Within LDA, a neutral Mo vacancy in WMoSe$_2$Te$_2$ [P3m1] (24-atom cell, chemical potentials of the pure elements) (remark: doubtful: it includes the strain energy of another functional's geometry) is found to have a defect formation energy of 3.97 eV.
Within PBE, a neutral N vacancy (site 6 of 6) in InGaN$_2$ [Cm] (36-atom cell, chemical potentials of the pure elements) is found to have a defect formation energy of 1.73 eV.
Within PET-OMat-S (machine-learned potential), a neutral Hf vacancy (next to 3 C and 3 N) in Hf3CN2 [P-3m1] (24-atom cell, from the pure elements) is found to have a defect formation energy of 4.39 eV.
GaAlO$_3$ [R32] was studied in LDA, where its computed widest gap near the Fermi level equals 3.645 eV and its computed gap between filled and empty levels equals 3.645 eV. As measured, GaAlO3 (alloy, R-3c) has a band gap of 6.45 eV (film, XPS energy-loss onset).
Ga5AsSb4 [Cm] was studied in PBE, where its computed band gap equals 0.00 eV. In the lab, GaAs0.2Sb0.8 (alloy, F-43m) shows a band gap of 0.68 eV (polycrystal, 300 K, optical).
The (0001) face of lonsdaleite (carbon) [P6$_3$/mmc] (slab thickness 12.5 Å, H-passivated) was studied in PBEsol, where its electron affinity equals 0.75 eV.
Within PBEsol, hcp ruthenium(0001) surface [P6$_3$/mmc] (t$_{film}$ = 6.4 Å) is found to have a mean distance to the nearest neighbour of 2.572 Å, a distance between the film's outermost nuclei of 4.098 Å and a shortest distance between two atoms of 2.572 Å.
An Ag substitutional in aluminum (Al) [I4/mmm] (1/36 substitution) was studied in LDA (remark: doubtful: it includes the strain energy of another functional's geometry), where its substitution energy equals 0.02 eV.
MoSn2S6 [R-3] was studied in MS2, where its computed band gap equals 0.00 eV.
A Hg-on-Ga substitution in GaVC2 [#186] (doped with 25% mercury) was studied in PBEsol (remark: doubtful), where its net spin moment of the cell equals 0.119 μB and its largest spin moment on one atom equals 0.049 μB.
Within PET-MAD-S 1.6 (machine-learned potential), Hf substituting for Nb in TiNbCuAl5 [P4/mmm] (1 in 4) is found to have a substitution energy of 0.30 eV.
rock salt tin selenide(001) surface (t$_{film}$ = 11.9 Å) was studied in HSE06, where its electron affinity equals 3.56 eV. In experiments on SnSe (orthorhombic (GeS-type, Pnma)), the electron affinity is 4.03 eV ((100) face, photoemission plus optical absorption).
A nanosheet of MnTiSe$_3$ [R3m] (layer number N = 1) was studied in rev-vdW-DF2 (remark: not the ground state; doubtful), where its work function equals 5.17 eV.
Within PBEsol, Pb$_2$SSe(11$\bar{2}$0) surface [R$\bar{3}$m] (t$_{film}$ = 4.2 Å) is found to have an ionization energy of 4.82 eV.
TiSiC$_2$ [P3m1] was studied in PBE (remark: doubtful: it includes the strain energy of another functional's geometry), where its energy of formation equals -0.12 eV/atom.
Within HSE06@PBE, SiSn(110) surface [F$\bar{4}$3m] (slab thickness 4.3 Å, H-passivated) is found to have an electron affinity of 2.80 eV.
In substituting for Si (next to 4 Co, 2 Ni and 3 Ti) in Ti$_3$Co$_2$NiSi$_3$ [Amm2] (with 16.7% indium) was studied in PBE, where its density of states within about 0.4 eV of the Fermi level equals 0.746 states/eV per atom.
A nanosheet of WMo$_3$Se$_2$Te$_6$ was studied in vdW-DF-C09, where its density of states within about 0.4 eV of the Fermi level equals 0.317 states/eV per atom.
Within r²SCAN+D4, the (110) face of magnesium oxide (MgO) [Fm$\bar{3}$m] (t$_{film}$ = 10.5 Å) is found to have a surface energy of 2.63 J/m2. In experiments on MgO (Fm-3m), the mean surface energy is 1 J/m² (298 K).
A sheet of AsI3 [P-31m] (1 layer) was studied in HSE06+D3(BJ) (remark: doubtful: the k-points may have missed a band edge, or a crossing of bands), where its ionization energy equals 6.77 eV.
Within r2SCAN, the (100) face of lithium orthoantimonate (Li$_3$SbO$_4$) [I4/mmm] (t$_{film}$ = 8.3 Å) is found to have an ionization energy of 6.24 eV.
Within PBE, Ru substituting for Ta in chromium tantalate (CrTaO$_4$) [Cmmm] (1/4 substitution) (remark: doubtful) is found to have a substitution energy of 5.48 eV.
Within PBEsol, Sc2Pt3Si2 [Pbam] is found to have a volume of 15.8 Å³/atom. Measurements on it find a volume of 15.87 Å³/atom (298 K, diffraction).
monoclinic gallium oxide(100) surface (t$_{film}$ = 11.9 Å) was studied in PBE+D3 (remark: doubtful: it includes the strain energy of another functional's geometry), where its surface energy equals 0.79 J/m2.